Formula & Symmetry & Functional & Remark & Result & measured \\
\hline
Cu$_2$MgTe$_2$ & #164 & HSE06 & - & computed lowest direct bandgap 1.91 eV & - \\
α-OsP4 & P21/c & HSE06 & - & computed lowest direct bandgap 1.72 eV & OsP4 (h, triclinic, P-1): band gap = 0.6 eV (powder, 450 to 500 K, thermal gap, twice the resistivity activation energy, resistivity vs temperature) \\
Rb$_4$ZnSbCl$_3$ & #31 & HSE06 & - & computed lowest direct bandgap 1.16 eV; computed band gap in the presence of spin-orbit coupling 1.12 eV; ρ 3.18 g/cm3; energy relative to competing phases 36 meV/atom & - \\
SnWO$_3$F$_2$ & #1 & HSE06 & - & computed lowest direct bandgap 3.88 eV & - \\
BiSnSe$_2$Br & #12 & HSE06 & - & computed lowest direct bandgap 1.02 eV & - \\
CaBeSiO4 & I-4 & HSE06 & - & computed lowest direct bandgap 7.54 eV & - \\
Ba(N$_3$)$_2$ & #166 & HSE06 & - & computed lowest direct bandgap 5.29 eV; ρ 2.85 g/cm3; energy relative to competing phases 155 meV/atom & Ba(N3)2 (P21/m): density = 3.22 g/cm³ \\
NaPb2NdS4 & Cmmm & HSE06 & 4f levels left out & computed lowest direct bandgap 1.47 eV & - \\
PdAs$_2$O$_6$ & #162 & HSE06 & - & computed lowest direct bandgap 3.53 eV & - \\
Na2GeTeO6 & R3 & HSE06 & - & computed lowest direct bandgap 5.18 eV; ρ 4.72 g/cm3; energy relative to competing phases -47 meV/atom & - \\
CsYTe$_2$ & #156 & HSE06 & - & computed lowest direct bandgap 2.61 eV & - \\
Mg$_2$Zn$_2$Ta$_2$O$_9$ & #158 & HSE06 & - & computed lowest direct bandgap 5.41 eV & - \\
Li$_6$Mg$_5$In$_4$Cl$_{20}$ & #139 & HSE06 & - & computed lowest direct bandgap 4.53 eV & - \\
Li$_4$Mg$_3$In$_4$Cl$_{14}$ & #65 & HSE06 & - & computed lowest direct bandgap 4.31 eV & - \\
CsInCl$_3$ & #225 & HSE06 & - & computed lowest direct bandgap 2.59 eV & CsInCl3 (charge-ordered distorted double perovskite, I4/m): optical gap = 3.0 eV (300 K, optical absorbance) \\
Sr$_2$SBr$_2$ & #164 & HSE06 & - & computed lowest direct bandgap 4.99 eV & - \\
CsCrH$_3$ & #140 & HSE06 & - & computed lowest direct bandgap 3.32 eV & - \\
NaLiZrF$_6$ & #162 & HSE06 & - & computed lowest direct bandgap 9.20 eV & - \\
PSeCl$_9$ & #46 & HSE06 & - & computed lowest direct bandgap 3.21 eV & - \\
monoclinic LaBO$_3$ & - & HSE06 & - & computed lowest direct bandgap 6.55 eV & - \\
AuSbI$_2$Br$_2$ & #5 & HSE06 & - & computed lowest direct bandgap 2.53 eV & - \\
Cu$_2$Ga$_2$Se$_3$S & #5 & HSE06 & - & computed lowest direct bandgap 1.60 eV & CuGaS0.5Se1.5 (alloy, I-42d): band gap = 1.87 eV (experimental value quoted from Samanta) \\
KYS$_2$ & #166 & HSE06 & - & computed lowest direct bandgap 4.07 eV & - \\
Na2RuONCl5 & Pmn21 & HSE06 & - & computed lowest direct bandgap 3.48 eV & - \\